InGa3O6 (Pc) was studied in PBEsol, where its calculated direct gap E_g,dir equals 2.025 eV. Experiment gives In0.5Ga1.5O3 (alloy, monoclinic beta-Ga2O3 type (dominant), C2/m) a band gap of 4.55 eV (film). A sheet of HfPtSSe3 was studied in r²SCAN (remark: doubtful), where its electron affinity equals 4.94 eV. Within GFN1-xTB (tight binding), β-tin Si (I4_1/amd) (+2% biaxial strain parallel to (001)) is found to have an electronic DOS in a window of about ±0.2 eV centered on the Fermi energy of 0.538 states/eV per atom, an average band velocity magnitude at E_F of 8.089 10⁵ m/s, a total energy per atom referenced to zero strain of 4.065 meV/atom and an average in-plane stress (σ_xx + σ_yy)/2 (tensile > 0) of 2.042 GPa. Within GW (G₀W₀@PBE), CaMgF4 (Cmmm) (+1.2% uniaxial strain parallel to [100]) is found to have a calculated direct gap E_g,dir of 10.51 eV. InGa3P4 (R3m) (+2.4% biaxial strain in the (11-20) plane) was studied in WC, where its calculated E_gap equals 0.58 eV. Within r²SCAN, cubic LaAlO3 (Pm-3m) (sheared by +1.12% between the [001] and [110] axes) is found to have a CBM effective mass of 0.55 mₑ. half-Heusler ZrCoBi was studied in PBE, where its V/N equals 20.0 Å³/atom. SnGeSb4Se8 (Cm) (+3% biaxial strain in the (010) plane, other dimensions held) was studied in PBEsol, where its total energy per atom referenced to zero strain equals 9.117 meV/atom and its average in-plane stress (σ_xx + σ_yy)/2 (tensile > 0) equals 1.647 GPa. ordered W0.875Mo0.125 (C2/m) (-1.6% uniaxial strain parallel to [010]) was studied in SevenNet-l3i5 (machine-learned potential), where its V/N equals 16.1 Å³/atom. ZrTi2MoSi8 (C222) was studied in PBE, where its V/N equals 14.6 Å³/atom. SnGeSi2O8 (Immm) was studied in PBE, where its CBM effective mass equals 0.29 mₑ. Within HSE06@PBE, CaSnO2 (P4mm) is found to have a calculated E_gap of 2.26 eV. ZnCd2Hg3S3Te3 (Cm) (-1% biaxial strain parallel to (001)) was studied in r²SCAN, where its V/N equals 29.0 Å³/atom. Within r²SCAN, ordered Ge0.5Si2.5N4 (Pm) (-2% biaxial strain parallel to (010)) is found to have an a-axis lattice constant of 7.509 Å, a unit cell dimension b of 2.960 Å, a lattice parameter c of 7.529 Å, a calculated density of 3.718 g/cm³, an average nearest-neighbor distance ⟨d_NN⟩ of 1.715 Å and a d_min(Si–first shell) of 1.692 Å. NaLaS2 (I4_1/amd) was studied in PBE+D3, where its V/N equals 25.3 Å³/atom. Within PBEsol, RuVO4 (P2_1/c) is found to have an electronic DOS in a window of about ±0.4 eV centered on the Fermi energy of 0.854 states/eV per atom. Ag5Pb2O6 (P-31m) (-3.6% uniaxial strain along [0001], other dimensions held) was studied in vdW-DF-C09, where its electronic DOS in a window of about ±0.4 eV centered on the Fermi energy equals 0.117 states/eV per atom, its total energy per atom referenced to zero strain equals 12.51 meV/atom and its uniaxial stress (tension positive) equals -7.485 GPa. Within MACE-MPA-0 (machine-learned potential), Al4PAs3 (Amm2) (-1.6% biaxial strain in the (001) plane) is found to have a total energy per atom referenced to zero strain of 3.662 meV/atom and an average in-plane stress (σ_xx + σ_yy)/2 (tensile > 0) of -1.616 GPa. Within LAK, TaMo (R-3m) (remark: doubtful: it includes the strain energy of another functional's geometry) is found to have an enthalpy of formation of 0.29 eV atom⁻¹. Within r²SCAN+rVV10, In2SbBi (P4mm) is found to have an enthalpy of formation of -0.03 eV atom⁻¹. anatase (TiO2) (-1.6% biaxial strain parallel to (100)) was studied in PBE, where its CBM effective mass equals 0.59 mₑ. Experimentally, unstrained TiO2 (anatase, I41/amd) has an electron mass of 1 m_e (approximate). Within LDA, A15 Mo3Ga (+2% biaxial strain parallel to (001)) is found to have an electronic DOS in a window of about ±0.2 eV centered on the Fermi energy of 0.488 states/eV per atom. ordered Mg0.6Zn0.4O (I4/mmm) was studied in PBE, where its calculated direct gap E_g,dir equals 2.821 eV. Within PBE, Zn6SSe3Te2 (P3m1) is found to have a lowest zone-centre optic mode frequency (negative when imaginary) of 20.61 1/cm. Within PBE, a sheet of CrS2 is found to have a work function Φ of 5.91 eV. A sheet of Fe2SeTe was studied in PBE, where its net spin moment equals 0.90 μ_B/atom. Within PBE, Ba2SrTi3O9 (Cm) (-0.5% biaxial strain in the (001) plane) (remark: doubtful) is found to have a m_h* (harmonic average over directions) of 1.442 mₑ. Within r²SCAN, NbW2MoSi8 (Cmmm) (+3% biaxial strain in the (100) plane, other dimensions held) is found to have a calculated E_gap of 0.00 eV. ZrWMo2N4 (P2/m) (+3% uniaxial strain parallel to [010]) was studied in LAK, where its electronic DOS in a window of about ±0.2 eV centered on the Fermi energy equals 0.446 states/eV per atom. Ni2GeSi (Pmn21) (-2% biaxial strain in the (010) plane) was studied in PBEsol, where its calculated E_gap equals 0.00 eV. Al3Ag (Pm-3m) was studied in EAM (force field), where its polycrystalline shear modulus in the Voigt-Reuss-Hill approximation equals 27.52 GPa, its Young's modulus (Voigt–Reuss–Hill average) equals 75.38 GPa, its second-order elastic constant C11 equals 124.0 GPa, its second-order elastic constant C12 equals 82.31 GPa, its second-order elastic constant C44 equals 33.18 GPa and its isotropic Poisson ratio (VRH) equals 0.369. PbLa2HfO6 (P2_1/c) was studied in MACE-MPA-0 (machine-learned potential), where its V/N equals 16.0 Å³/atom.